Calculated properties

At the PBEsol level, GeSi10C in P3m1 (+1.5% biaxial strain in the (11-20) plane) (remark: doubtful: differences from other cells or methods may come from unequal k-meshes, smearings or other settings) shows a lowest optical phonon at the zone centre (negative if imaginary) of 64.93 cm⁻¹.
At the DSH level, Br1 Cs1 O6 Ti1 in P312 shows a computed smallest direct gap of 4.664 eV.
According to r²SCAN, Ba2N2F in C2/c (-2% biaxial strain in the (001) plane) has a lowest optical phonon at the zone centre (negative if imaginary) of 70.74 cm⁻¹.
At the HSE06 level, Cr2Mn in Cmcm (-0.8% biaxial strain in the (010) plane) shows a computed band gap of 0.00 eV.
At the CHGNet 0.3.0 (machine-learned potential) level, Ca2Pt5AuAl4 in Cmmm (+0.75% uniaxial strain along [001]) shows an energy relative to the unstrained cell of 0.362 meV/atom and a uniaxial stress, positive in tension of 0.793 GPa.
According to PET-MAD-S 1.6 (machine-learned potential), F6 Hg1 Pb1 in R-3 has a lowest optical phonon at the zone centre (negative if imaginary) of 65.33 cm⁻¹.
At the BEEF-vdW level, Hf1 Si1 Zr1 in Ima2 shows a volume of 19.0 Å³ per atom.
At the PBEsol level, mercury selenide in P42/mnm shows a volume of 30.4 Å³ per atom. When HgSe (F-43m) is measured, the volume is 27.98 Å³/atom (diffraction).
According to LAK, C1 Ga1 V2 in R-3m has an energy of formation of -0.49 eV per atom.
At the LDA level, Se6 Sn1 Ti2 in C2/m (remark: doubtful: it includes the strain energy of another functional's geometry) shows an energy of formation of -0.80 eV per atom.
At the PBEsol level, Cd2 Hg2 Mg1 Se5 in I-4m2 (-2.4% uniaxial strain along [110]) shows an energy relative to the unstrained cell of 1.165 meV/atom and a uniaxial stress, positive in tension of -0.529 GPa.
According to HSE06, Al1 As1 Bi1 In1 in Pmm2 has a bulk modulus of 51 GPa.
At the PBEsol level, LaLu3Ag4O4 in I4mm shows a density of states within about 0.4 eV of the Fermi level of 0.253 states/eV per atom and a highest zone-centre vibration of the computed cell of 612.4 cm⁻¹.
According to HSE06, La1 P2 Ru2 in Fmmm has a computed band gap of 0.00 eV. Experiment gives La1 P2 Ru2 (I4/mmm) a band gap of 0 eV (a metal, no gap).
According to rVV10, MoNi in Pmma has a density of states within about 0.2 eV of the Fermi level of 0.942 states/eV per atom and a mean Fermi velocity of 3.244 10⁵ m/s.
According to r²SCAN, cubic Hf3N4 in I-43d (+1.5% uniaxial strain along [110]) has a volume of 10.9 Å³ per atom. In experiments on unstrained Hf3N4 (I-43d), the volume is 10.75 Å³/atom (diffraction).
According to HSEsol, Al1 Ca1 Sr1 in P4/nmm (on the lattice of SrCaZn) has a computed band gap of 0.00 eV.
At the HSE06 level, K2ZnZrS4 in P2/m shows a lowest optical phonon at the zone centre (negative if imaginary) of -34.80 cm⁻¹.
At the PBEsol level, Ga4Al in C2/m shows a lowest optical phonon at the zone centre (negative if imaginary) of 73.70 cm⁻¹.
At the MS0 level, As1 Ge1 Hf1 in P4/nmm shows a volume of 18.1 Å³ per atom.
At the PBEsol level, Ag1 Cl6 Cs2 Rh1 in P-3m1 (-2% biaxial strain in the (10-10) plane) shows a volume of 27.7 Å³ per atom.
According to PBEsol, Hf2 N2 V1 Zr1 in Pm (on the lattice of Hf2TiVN2) has a density of states within about 0.2 eV of the Fermi level of 0.430 states/eV per atom, a Drude plasma energy (mean over directions) of 3.108 eV and a resistivity times mean free path, ρλ (mean over directions) of 18.90 10⁻¹⁶ Ω m².
At the HSE06 level, rock-salt tantalum carbide in Fm-3m shows a density of states within about 0.4 eV of the Fermi level of 0.239 states/eV per atom.
According to GFN1-xTB (tight binding), Pb3HgSe2Te2 in R-3m has a lowest optical phonon at the zone centre (negative if imaginary) of 53.78 cm⁻¹.